Simulation summary

r²SCAN+rVV10 predicts that RbKAgAs in Ama2 has an average volume per atom of 30.6 Å^3/atom.
r²SCAN gives rhombohedral V2Ru3Si2 in R3m, #160 an average volume per atom of 13.9 Å^3/atom.
r²SCAN predicts that tetragonal SrRh2GeP in I4mm, #107 has an average volume per atom of 19.1 Å^3/atom.
r²SCAN+rVV10 predicts that monoclinic AgCrTe4 in P2/m, #10 has an average volume per atom of 27.6 Å^3/atom.
r²SCAN gives tetragonal Pd8Ge in I4/mmm, #139 an average volume per atom of 14.8 Å^3/atom.
r²SCAN+rVV10 gives triclinic C9H11FN6O2 in P-1, #2 an average volume per atom of 9.1 Å^3/atom.
r²SCAN gives tetragonal BaMg12 in I4/mmm, #139 an average volume per atom of 25.5 Å^3/atom.
r²SCAN gives Ag2V2O7 in Fdd2 an average volume per atom of 14.3 Å^3/atom.
r²SCAN+U gives orthorhombic BaEr2CoO5 in Pnma, #62 an average volume per atom of 13.4 Å^3/atom. In experiments on it, the volume is 13.63 Å³/atom (diffraction).
r²SCAN+rVV10 gives cubic Eu3InO in Pm-3m, #221 an average volume per atom of 24.9 Å^3/atom.
r²SCAN predicts that Pd5CuAu6 in Immm has an average volume per atom of 15.9 Å^3/atom.
r²SCAN+rVV10 gives rhombohedral BSe in R3m, #160 an average volume per atom of 16.3 Å^3/atom.
r²SCAN+rVV10 predicts that orthorhombic GdFe(CN)6·4H2O in Cmcm, #63 has an average volume per atom of 12.0 Å^3/atom. In experiments on GdFe(CN)6·4H2O (Cmcm), the volume is 12.37 Å³/atom (173 K, diffraction).
r²SCAN+rVV10 gives triclinic C19H21NO3 in P1, #1 an average volume per atom of 8.6 Å^3/atom. When it is measured, the volume is 8.97 Å³/atom (100 K, diffraction).
r²SCAN predicts that tetragonal Rh4Zn2GaGe in P4/mmm, #123 has an average volume per atom of 13.3 Å^3/atom.
r²SCAN+rVV10 predicts that CsCrP2Se7 in C2 has an average volume per atom of 28.6 Å^3/atom.
r²SCAN gives Sr2PtO4 in Pbam an average volume per atom of 14.3 Å^3/atom.
r²SCAN+rVV10 predicts that triclinic Cs4La6OsBr13 in P-1, #2 has an average volume per atom of 38.5 Å^3/atom.
r²SCAN+rVV10 predicts that cubic Na6InBr8 in Fm-3m, #225 has an average volume per atom of 27.3 Å^3/atom.
r²SCAN predicts that rhombohedral Ag3MnCr8S16 in R3m, #160 has an average volume per atom of 18.6 Å^3/atom.
r²SCAN predicts that tetragonal MgIn2Al in P4mm, #99 has an average volume per atom of 22.3 Å^3/atom.
r²SCAN predicts that tetragonal MgPd6Cu2 in P42/mnm, #136 has an average volume per atom of 14.3 Å^3/atom.
r²SCAN gives orthorhombic Nb2S2ICl in Imm2, #44 an average volume per atom of 23.5 Å^3/atom.
r²SCAN predicts that ZrPd6Pt2 in C2/m has an average volume per atom of 15.6 Å^3/atom.
r²SCAN predicts that tetragonal Ta5Rh4Ir in P4/mmm, #123 has an average volume per atom of 15.7 Å^3/atom.
r²SCAN gives tetragonal RuCuAl2 in P4/mmm, #123 an average volume per atom of 13.0 Å^3/atom.
r²SCAN predicts that trigonal Mo3Mn8Ir in P3m1, #156 has an average volume per atom of 13.2 Å^3/atom.
r²SCAN predicts that tetragonal Ta2GaSb3 in P-4m2, #115 has an average volume per atom of 20.4 Å^3/atom.
r²SCAN predicts that hexagonal YGaSi in P63/mmc, #194 has an average volume per atom of 19.6 Å^3/atom.
r²SCAN predicts that tetragonal EuMg2Si2 in I4/mmm, #139 has an average volume per atom of 21.5 Å^3/atom.
r²SCAN predicts that trigonal K3PaNp2O9 in P-3m1, #164 has an average volume per atom of 15.9 Å^3/atom.
r²SCAN+rVV10 gives tetragonal Ba2Sr4As3F2 in I4/mmm, #139 an average volume per atom of 28.2 Å^3/atom.